Computed values

At the HSE06@PBE level, lanthanum yttrium sulfide (P3m1) shows a theoretical minimum direct band gap of 3.155 eV. Experiment gives LaYS3 (P21/m) a band gap of 2.0 eV (at an unstated temperature).

According to AM05, LuPb2SbO6 (P4/mmm) has a theoretical minimum direct band gap of 0.261 eV.